Computed values

Q: What does PET-OMat-S (machine-learned potential) give for cubic NiAu$_{4}$ (Im$\bar{3}$m)?
A: The bulk elastic modulus is 111 GPa.

Task: estimate the vdW-DF-C09 result for tetragonal ordered ZnS$_{0.5}$Se$_{0.5}$ (P$\bar{4}$m2).
Answer: bulk elastic modulus 77 GPa

Q: What does PBEsol give for hexagonal ZnTe (P6$_{4}$22)?
A: The bulk elastic modulus is 57 GPa.
As measured, ZnTe (cubic ZnS type, F-43m) has a bulk modulus of 51 GPa (mean cation polyhedral modulus, equals crystal's by symmetry).

Q: What does PET-OMAD-S (machine-learned potential) give for chalcopyrite ZnSiAs2 (I-42d) (on the lattice of ZnGeAs2)?
A: The bulk elastic modulus is 58 GPa.

Task: estimate the PBEsol result for hexagonal Mg$_{2}$Bi (P6/mmm).
Answer: bulk elastic modulus 40 GPa

Task: estimate the PBE result for rock-salt SnTe (Fm$\bar{3}$m).
Answer: bulk elastic modulus 42 GPa
In the lab, SnTe (Fm-3m) shows a bulk modulus of 37.8 GPa (isotropic average of measured elastic constants).

Task: estimate the LDA result for C (Fd-3m).
Answer: bulk elastic modulus 472 GPa
When C (Fd-3m) is measured, the bulk modulus is 440 GPa (diamond).

Q: What does SevenNet-l3i5 (machine-learned potential) give for trigonal SnSi$_{5}$ (P3m1)?
A: The bulk elastic modulus is 69 GPa.

Task: estimate the PET-OMat-S (machine-learned potential) result for Ti2Ru4RhAl3 (P4mm).
Answer: bulk elastic modulus 197 GPa

Q: What does SevenNet-0 (machine-learned potential) give for wurtzite BeSe?
A: The bulk elastic modulus is 68 GPa.
As measured, BeSe (zinc blende (B3), F-43m) has a bulk modulus of 92.2 GPa (powder, 300 K).

Task: estimate the SevenNet-l3i5 (machine-learned potential) result for trigonal Ga$_{2}$AlAsSb$_{2}$ (P3m1).
Answer: bulk elastic modulus 42 GPa

Task: estimate the r2SCAN+D3(BJ) result for 2H-NbTe$_{2}$ (P6$_{3}$/mmc).
Answer: bulk elastic modulus 37 GPa

Q: What does PET-OMat-S (machine-learned potential) give for tetragonal Sr$_{2}$NiOsO$_{6}$ (P4/mmm)?
A: The bulk elastic modulus is 124 GPa.

Task: estimate the MACE-MPA-0 (machine-learned potential) result for tetragonal RuRhNiAl$_{3}$ (P4mm).
Answer: bulk elastic modulus 184 GPa

Task: estimate the EAM (force field) result for orthorhombic FeCoPd$_{2}$ (Pmmm).
Answer: bulk elastic modulus 186 GPa

Q: What does r²SCAN give for GaAlBi2 (P3m1)?
A: The bulk elastic modulus is 44 GPa.

Q: What does MACE-MPA-0 (machine-learned potential) give for cubic TaV$_{3}$C$_{4}$ (Pm$\bar{3}$m)?
A: The bulk elastic modulus is 324 GPa.

Q: What does r²SCAN give for trigonal In$_{2}$AuSb$_{3}$ (P$\bar{3}$m1)?
A: The bulk elastic modulus is 53 GPa.

Q: What does SevenNet-0 (machine-learned potential) give for tetragonal PdPt (P4/mmm) (at the lattice parameters of NiPt)?
A: The bulk elastic modulus is 481 GPa.

Task: estimate the PBE result for CsCl-type AgLi (Pm-3m).
Answer: bulk elastic modulus 42 GPa

Q: What does PBE+D3(BJ) give for SnS2 (Fd-3m)?
A: The bulk elastic modulus is 42 GPa.
In experiments on SnS2 (P-3m1), the bulk modulus is 27.9 GPa.

Task: estimate the PET-OMat-S+D3(BJ) (machine-learned potential) result for monoclinic In$_{3}$P$_{2}$As (Cm).
Answer: bulk elastic modulus 61 GPa

Q: What does MACE-MPA-0 (machine-learned potential) give for Ti2SiGe (Pmmm)?
A: The bulk elastic modulus is 114 GPa.

Task: estimate the PBEsol result for ScYN2 (P4/mmm).
Answer: bulk elastic modulus 186 GPa